DFT results

Crystal	Space group	Case	Theory	Remark	net magnetic moment μ [μB/atom]	lab value
TiVO3	R3c	-	LDA	not the ground state	0.37	-
NiCo2HfO6	R3	-	TASK	-	0.55	-
Hf<sub>3</sub>Co<sub>4</sub>Al	No. 166	on the lattice of Hf3Ru4Al	LAK	-	0.38	-
Cu<sub>4</sub>MnSi<sub>2</sub>S<sub>7</sub>	No. 5	-	TASK	-	0.36	-
Mn<sub>2</sub>CoPb	No. 216	on the lattice of Mn2CoGe	rSCAN	-	2.03	-
Ti<sub>2</sub>NbCo<sub>3</sub>	No. 38	at 10 GPa	r2SCAN	-	0.61	-
Co<sub>3</sub>Cu<sub>7</sub>	No. 8	on the lattice of Rh3Cu7	HSE06	-	0.62	-
NpNi<sub>2</sub>Si<sub>2</sub>	No. 139	-	r2SCAN	doubtful: the cell isn't fully relaxed	0.02	-
CeSeF	No. 129	on the lattice of CeSF	PBEsol	-	0.30	-
MgCrSi4O10	P4/ncc	-	TASK	-	0.25	-
FeMnCo<sub>2</sub>Pd<sub>8</sub>	No. 162	-	PBEsol	-	1.09	-
UPSe	No. 129	+0.8% uniaxial strain along [001]	PBEsol+SOC	doubtful	0.52	unstrained UPSe (I4/mmm): saturation moment per atom = 0.3433 μB (5 K, spontaneous moment from easy-axis magnetisation)
Mn<sub>3</sub>CrCoGe<sub>3</sub>	No. 182	-	PBEsol	-	1.35	-
D019 Ni<sub>3</sub>In	-	-	PBEsol+SOC	-	0.12	-
CaMn<sub>2</sub>O<sub>5</sub>	No. 59	-	BEEF-vdW	not the ground state	0.75	-
CoPdNi3	Imm2	+1.2% uniaxial strain along [001]	PBEsol	-	0.80	-
CoTiRhSe<sub>4</sub>	No. 8	-	BEEF-vdW	-	0.28	-
Zr<sub>2</sub>TiVS<sub>8</sub>	No. 164	at 2 GPa	r2SCAN+D3(BJ)+SOC	-	0.08	-
Fe<sub>2</sub>Pd<sub>3</sub>Pt<sub>2</sub>Ni	No. 25	-	PBEsol	-	0.96	-
Fe2AsI	R3m	-	HSE06	-	1.50	-
HfZrV<sub>2</sub>Se<sub>2</sub>Te<sub>6</sub>	No. 6	-	rev-vdW-DF2	-	0.23	-
Dy2Si2O7	C2/m	-	r2SCAN	-	0.91	-
Hf2VS6	R-3	at 3 GPa	r2SCAN+D3(BJ)	-	0.11	-
Fe<sub>7</sub>Ni	No. 47	-1.5% biaxial strain in the (001) plane	optPBE-vdW	-	2.20	-
Cs<sub>2</sub>NaVI<sub>6</sub>	No. 164	+4.5% shear strain between [1-100] and [0001]	PBEsol	-	0.20	-
NpCl<sub>3</sub>	No. 176	+1% uniaxial strain along [0001]	HSE06	-	1.00	-
Mn<sub>3</sub>PtPdNi<sub>7</sub>	No. 47	at 3 GPa	LDA	-	1.05	-
CuGeF<sub>4</sub>	No. 15	-	PBE0	-	0.17	-
Cr<sub>3</sub>Al<sub>2</sub>B<sub>2</sub>	No. 65	+2% biaxial strain in the (001) plane, other dimensions held	r2SCAN	not the ground state	0.55	-
BaMnCO<sub>3</sub>F<sub>2</sub>	No. 176	spins ferromagnetic	PBEsol	-	0.62	-
Co<sub>3</sub>PtCu<sub>3</sub>	No. 160	-	MS1	-	0.80	-
CuCo3Ni2	Amm2	-	PBEsol	-	1.04	-